First-principles data

- monoclinic RbLiMgSe2 (C2/m): r²SCAN+rVV10 mean electron mass 0.29 electron masses
- triclinic C12H19BO4 (P-1): r²SCAN+rVV10 mean electron mass 13.00 electron masses
- orthorhombic YMgInSn (Pmmm): r²SCAN elastic constant (C44) 35.6 GPa, elastic constant (C55) 27.6 GPa, elastic constant (C66) 33.8 GPa
- tetragonal Sr2Au4GaSi3 (P-4m2): r²SCAN (remark: metallic, and in good metals electrons carry most of the heat) bulk over shear modulus 2.33, longitudinal sound speed 3.95 km/s, transverse sound speed 2.06 km/s, mean sound speed 2.31 km/s, Debye temperature 252 K, minimum lattice thermal conductivity 0.61 W/(m K)
- tetragonal HfTiAl2 (P4/mmm): r²SCAN permittivity at 633 nm (ε1) -0.36, permittivity at 633 nm (ε2) 17
- tetragonal SrSiN2 (I-42d): r²SCAN hole mass (in the ab plane) 1.1 m_e, hole mass (along c) 3.0 m_e
- Ag5BiO4 (P21/c): r²SCAN volume 16.5 Å³ per atom [experimental value: volume = 16.38 Å³/atom (diffraction)]
- orthorhombic Eu3Pd4P4 (Pmmm), 151Eu Mössbauer spectroscopy: r²SCAN mean isomer shift against EuF3 -8.5 mm/s